Computed values

Task: estimate the G0W0@HSE06 result for ZnCo2O4 (Fd-3m) (on the r2SCAN+U structure).
Answer: calculated band gap E_g 4.02 eV
Experiment gives ZnCo2O4 (Fd-3m) a band gap of 1.3 eV (film, x-ray photoemission and absorption with optical spectroscopy).

Q: What does r²SCAN give for Cu6Au2Al (C2/m)?
A: The main component V_zz of the EFG tensor at Au is 8.53 ×10²¹ V/m², the asymmetry parameter η of the Au EFG tensor is 0.72, the absolute value of the nuclear quadrupole coupling constant of gold is 113 MHz and the position of the highest-frequency peak in the gold NQR spectrum is 61.1 MHz.

Task: estimate the r2SCAN+rVV10 result for Os(0001) deposited on γ-LiAlO2-structured LiAlO₂(100) (remark: this method failed a lab check: a work of adhesion's change between two substrates).
Answer: work of interfacial separation per unit area 0.96 J/m2, min(W_sep, 2γ_metal) 0.96 J/m2 and contact angle θ 137 degrees

Q: What does r²SCAN give for the 193Ir Mössbauer spectrum of Ir₄MgB₄ (P4₂/n, No. 86)?
A: The Mössbauer quadrupole splitting of iridium is 2.78 mm/s, the main component V_zz of the EFG tensor at Ir is 17.7 ×10²¹ V/m² and the asymmetry parameter η of the Ir EFG tensor is 0.33.

Q: What does r²SCAN give for a neutral gallium vacancy (V_Ga) in Cu₃Ga₂Se₆O₁₈ (P2₁/c, No. 14) (Ga-rich) (remark: ends as Cu on Ga's site, 4.5 Å from a vacancy of Cu)?
A: The defect formation energy is 7.23 eV.

Task: estimate the r²SCAN result for Ga₂ZnTeS₃ (P1, No. 1).
Answer: polaronic hole mass 0.80 m_e

Q: What does r2SCAN+rVV10 with HSE06 band edges give for tin at the tellurium position (Sn_Te) in Te₂SeO₇ (Pmn2₁, No. 31) (in equilibrium with the phases into which the crystal would decompose) (remark: further charges may be stable)?
A: The defect formation enthalpy with the Fermi energy at midgap is 1.04 eV.

Q: What does r²SCAN give for the 197Au Mössbauer spectrum of Au₂Sr₃Ba₂ (C2/m, No. 12)?
A: The Mössbauer quadrupole splitting of gold is 1.06 mm/s, the main component V_zz of the EFG tensor at Au is 9.42 ×10²¹ V/m² and the asymmetry parameter η of the Au EFG tensor is 0.62.